DFT results

MACE-MPA-0 (machine-learned potential) run on intermetallic FePtZnCu in I-4m2, tetragonal finished: modulus of rigidity (Hill average) = 51.90 GPa, Young's modulus (Voigt–Reuss–Hill average) = 140.9 GPa, elastic stiffness c11 = 209.0 GPa, elastic stiffness c12 = 151.3 GPa, elastic stiffness c13 = 143.0 GPa, elastic stiffness c33 = 195.3 GPa
PET-OMAD-S (machine-learned potential) run on lead zinc sulfide (Pb2Zn3S5) in R3m, rhombohedral, P = 4.5 GPa finished: volume per atom = 22.2 Å^3/atom
GGA-PBEsol run on intermetallic Ag5Al4 in P6_3/mcm, hexagonal finished: calculated VBM–CBM gap = 0.00 eV
r2SCAN+D3(BJ) run on hafnium zirconium titanium telluride (HfZrTi2Te8) in P2/m, monoclinic, -0.75% uniaxial strain parallel to [100] finished: lattice constant a = 6.674 Å, lattice parameter b = 3.890 Å, length of lattice vector c = 26.45 Å, calculated density = 6.705 g/cm3, average distance from each atom to its closest neighbor = 2.800 Å, shortest bond length from Zr to its first coordination sphere = 2.862 Å
rigid-ion Morse (force field) run on lithium zinc scandium oxide (LiZn2ScO4) in I-4, tetragonal finished: ΔE vs. I-42m order = -1.504 meV/atom
r²SCAN run on magnesium thallium cadmium fluoride (MgTl2CdF6) in P4/mmm, tetragonal, P = 6 GPa (remark: doubtful) finished: hole eff. mass (directional harmonic avg.) = 0.855 m_0
optB88-vdW run on intermetallic ScTaPt4Ga2 in P-6m2, hexagonal, P = 9 GPa finished: near-Fermi-level density of states (DOS, window half-width ≈ 0.2 eV) = 0.442 states/eV per atom
MACE-MPA-0 (machine-learned potential) run on intermetallic Sc2TaCo2 in Cmmm, orthorhombic (remark: without LO-TO splitting) finished: highest-frequency Γ mode without LO–TO splitting = 201 cm-1
MACE-MPA-0 (machine-learned potential) run on intermetallic Pt2Cu7 in Immm, orthorhombic finished: ΔH_f = -0.05 eV per atom
SevenNet-0 (machine-learned potential) run on Ga2SiGeO6 in P31m, at 9 GPa finished: volume per atom = 11.7 Å^3/atom
rVV10 run on C7H7NO2Se4 in P21/c finished: volume per atom = 12.9 Å^3/atom
GGA-PBEsol run on AuCd-type MoPt finished: volume per atom = 14.9 Å^3/atom
GGA-PBEsol run on intermetallic Co2Ag2Sn3 in Amm2, orthorhombic finished: volume per atom = 18.4 Å^3/atom
rMS-RPBEl run on intermetallic Ir2Pt7 in P-31m, trigonal finished: ΔH_f = 0.05 eV per atom
r²SCAN run on SiO2 in P2_1/c, monoclinic, (001) plane strained biaxially by -3% (remark: doubtful; without LO-TO splitting) finished: highest-frequency Γ mode without LO–TO splitting = 1273 cm-1; vs observed: unstrained SiO2 (P42/mnm): highest zone-centre phonon = 966.2 cm⁻¹ (Raman)
M06-SX run on cesium palladium mercury chloride (Cs2PdHg2Cl8) in C2/m, monoclinic finished: calculated direct band gap = 4.192 eV